Simulation summary

compound  symmetry  case  functional  remark  result  lab value
L12 Ag3Au  -  (111) surface plane, 9.6 Å film  PBE+D4  -  WF 4.6 eV  -
β-Ga2O3  -  (100) surface plane, 6.0 Å film  PBE0@PBE  -  EA 4.1 eV  electron affinity 4 eV (single crystal, (100) face, photoemission spectroscopy)
anti-ThCr2Si2-type BiLa2O2  -  (100) surface plane, 8.2 Å film  RPBE+D3  -  DOS near EF (about ±0.2 eV) 0.314 states/eV per atom  -
TaAgCu2Se4  P-42m  Mo_Ta defect, 1 in 4  MACE-MPA-0 (machine-learned potential)  -  substitutional energy 1.6 eV  -
Ca4Sb2Se  P-6m2  -  HSE06@PBE  -  calculated energy gap 1.8 eV  -
YSc2N3  Cmcm  -  r²SCAN  -  a-axis lattice constant 4.659 Å; lattice parameter b 13.87 Å; cell parameter along the c axis 4.658 Å; density 4.872 g/cc; mean distance to the closest neighbouring atom 2.244 Å; shortest interatomic contact 2.196 Å  -
W2MoSi6  C2/m  -  PBE  -  V/N 14 Å^3/atom  -
CsCl-type CsI  -  -  AM05  -  V/N 48 Å^3/atom  volume 47.62 Å³/atom (diffraction)
AlIn5P6  Pmm2  -  r²SCAN  -  mh* (harmonic average over directions) 0.230 m0  -
CdO  Imm2  under -1% of biaxial strain in the (110) plane  PBEsol  -  a-axis lattice constant 3.552 Å; lattice parameter b 3.635 Å; cell parameter along the c axis 5.023 Å  -
AgGaTe2  I-42d  -  PET-MAD-S 1.6+D3(BJ) (machine-learned potential)  -  V/N 30 Å^3/atom  volume 29.51 Å³/atom (diffraction)
Ge2STe  R3m  neutral Te_Ge defect (6-fold site), 28-atom cell, from the pure elements  rev-vdW-DF2  -  formation enthalpy 1.5 eV  -
SnTiS2Se2  P2/m  Sb_Sn defect, 1 in 4  PBE+D3(BJ)  -  DOS near EF (about ±0.4 eV) 0.296 states/eV per atom  -
Nb  Im-3m  Hf substituting for Nb, 1 in 32  PBE  -  a-axis lattice constant 3.314 Å; average of the 8 shortest interatomic distances from the doping site 2.926 Å; lattice volume change on a per-atom basis 0.625 %  -
Zr2TiN3  P-3m1  neutral V_N defect (next to 6 Zr), 24-atom cell, from the pure elements  LDA  doubtful: it includes the strain energy of another functional's geometry  formation enthalpy 4.2 eV  -
SrCaZrRuO6  I-4  -  r²SCAN  -  total magnetic moment per atom 0.2 Bohr magnetons per atom  -
Ge3Si2C  Cm  (010) surface plane, 3.6 Å film  PBEsol  -  EA 4.2 eV  -
3R-MoS2  -  -  rev-vdW-DF2  -  V/N 18 Å^3/atom  volume 17.61 Å³/atom (diffraction)
AlB2-type MnB2  -  -  r²SCAN  -  DOS near EF (about ±0.4 eV) 0.146 states/eV per atom; maximum local spin moment 3.049 μ_B  ordered moment 2.6 μB (for Mn, 77 K)
Zr2Hf2CN3  P-3m1  -  LDA  -  DOS near EF (about ±0.2 eV) 0.273 states/eV per atom  -
SnGe3O4  I4mm  -  LDA  doubtful: it includes the strain energy of another functional's geometry  mixing energy relative to SnO and GeO in the P4/nmm structure 5.289 meV/atom  -
CdBiS2Br  C2/m  (010) surface, 4.0 Å film  r²SCAN  -  mean distance to the closest neighbouring atom 2.580 Å; geometric slab thickness excluding atomic radii 3.106 Å; shortest interatomic contact 2.541 Å  -
PbB2GeO6  R-3  In_Pb defect, 1 in 4  PBE  -  substitutional energy 1.2 eV  -
orthorhombic MnP  Pnma  -  LDA  doubtful: it includes the strain energy of another functional's geometry  E_f -0.7 eV/atom  formation enthalpy -113 kJ/mol
WTeS  C2/m  -  HSE06@PBE  -  calculated min. direct gap 1.531 eV  -
SrSi2  P4132  (001) surface plane, 4.9 Å film  r²SCAN  -  surface energy γ 0.9 J m⁻²  -
SbBN2  P-3m1  O substituting for N (next to 3 Sb), 1 in 16  rev-vdW-DF2  -  substitutional energy -3.0 eV  -
face-centered cubic La  -  (001) surface plane, 12.8 Å film  PBEsol  -  surface energy γ 0.8 J m⁻²  -
BiSbSeTe2  Pm  -  PBE  doubtful: it includes the strain energy of another functional's geometry  E_f -0.2 eV/atom  -
monoclinic Cu2GeS3  Cc  (010) surface, 11.2 Å film  HSEsol  -  calculated min. direct gap 1.534 eV  bulk Cu2GeS3 (Cc): band gap 1.59 eV (exciton photoluminescence)
Sn8NiCu  C222  -  PBEsol  -  density 7.827 g/cc; mean distance to the closest neighbouring atom 2.702 Å; a-axis lattice constant 6.286 Å; lattice parameter b 11.50 Å; cell parameter along the c axis 6.294 Å; average bond length from Cu to its 8 closest atoms 2.764 Å  -
HgCd4S5  R3m  (11-20) surface plane, 4.2 Å film  PBE  -  ionization energy 5.9 eV  -